First-principles data

r²SCAN+D4 predicts that hexagonal Mn$_{3}$Ge [P6$_{3}$/mmc] has a formation energy of -0.14 eV/atom.
r²SCAN+D3 gives titanium oxybromide [Pmmn] a formation energy of -2.39 eV/atom.
In the lab, CaMoO4 (I41/a) shows a formation enthalpy of -1546 kJ/mol (298 K, Kubaschewski's thermochemical tables). r²SCAN+D4 gives scheelite-type calcium molybdate [I4$_{1}$/a] a formation energy of -2.79 eV/atom.
Measurements on CaCl2 (Pnnm) find a formation enthalpy of -795.8 kJ/mol (hydrophilite, 298.15 K). revPBE+D3 gives orthorhombic calcium chloride [Pnnm] a formation energy of -2.59 eV/atom.
In experiments on H4B2O4 (phase not stated), the formation enthalpy is -335.6 kcal/mol (single crystal, 298 K, reaction calorimetry). PBEsol gives tetrahydroxydiboron [P2$_{1}$/c] a formation energy of -1.43 eV/atom.
revPBE predicts that matlockite-type lead fluorobromide (remark: it relaxed far from the starting structure) has a formation energy of -1.61 eV/atom.
BEEF-vdW gives Nd$_{10}$OSe$_{14}$ [I4$_{1}$/acd] a formation energy of -2.00 eV/atom.
When RbBr (Fm-3m) is measured, the formation enthalpy is -394.59 kJ/mol (298 K). revPBE+D3 gives rock-salt RbBr [Fm-3m] a formation energy of -1.82 eV/atom.
As measured, NiAl (Pm-3m) has a formation enthalpy of -117 kJ/mol, or -0.606 eV/atom. BEEF-vdW gives B2 NiAl [Pm-3m] a formation energy of -0.66 eV/atom.
In experiments on MnS (Fm-3m), the formation enthalpy is -51.2 kcal/mol (α, 298 K). vdW-DF3-opt2 gives alpha-manganese sulfide [Fm-3m] a formation energy of -0.57 eV/atom.
When Ni2TiSn (Fm-3m) is measured, the formation enthalpy is -187 kJ/mol (298 K, direct reaction calorimetry). r²SCAN+D4 predicts that Ni$_{2}$TiSn [Fm-3m] has a formation energy of -0.45 eV/atom.
rVV10 gives CsCl-type LaAg a formation energy of -0.28 eV/atom.
PBE predicts that L21-Ni$_{2}$TiAl has a formation energy of -0.62 eV/atom.
optB88-vdW gives CuAl2-type iron digermanide a formation energy of -0.02 eV/atom.
As measured, FeGa3 (P42/mnm) has a formation enthalpy of -99.2 kJ/mol, or -0.257 eV/atom (powder, 298 K, direct synthesis calorimetry). BEEF-vdW predicts that iron trigallide [P4$_{2}$/mnm] has a formation energy of -0.17 eV/atom.
As measured, FeTiO3 (R-3) has a formation enthalpy of -1236.6 kJ/mol (ilmenite, 298.15 K). r²SCANh gives ilmenite iron(II) titanate [R-3] a formation energy of -2.65 eV/atom.